AuI4LiO12 [C2]; HSE; calculated bandgap energy: 3.6 eV
NaCaP [F-43m]; HSE; calculated bandgap energy: 2.6 eV
KLi2Sb [P63/mmc]; HSE; calculated bandgap energy: 1.1 eV
YbUO4 [R-3m]; r2SCAN+rVV10; calculated bandgap energy: 0.0 eV
Cu2Si2Zr [I4/mmm]; r²SCAN; calculated bandgap energy: 0.0 eV
thallium tetrafluoroaluminate [P4/mmm]; HSE; calculated bandgap energy: 5.5 eV
1T-niobium disulfide; optB86b-vdW; calculated bandgap energy: 0.0 eV [experiment: NbS2 (P63/mmc): band gap = 0 eV (a metal, no gap)]
Ni2YZr [P21/m]; r²SCAN; calculated bandgap energy: 0.0 eV
RbTl(BF4)2 [R-3m]; DD-r2SCANH with spin-orbit coupling; calculated bandgap energy: 9.4 eV
NaSe5Zr4 [R3m]; r²SCAN; calculated bandgap energy: 0.0 eV
cesium lithium molybdate [I-4]; G0W0 with spin-orbit coupling; calculated bandgap energy: 7.4 eV [experiment: CsLiMoO4 (F-43m): optical gap = 4.2 eV (single crystal, optical absorption edge)]
Ge8H [R-3m], no spin; r²SCAN; calculated bandgap energy: 0.0 eV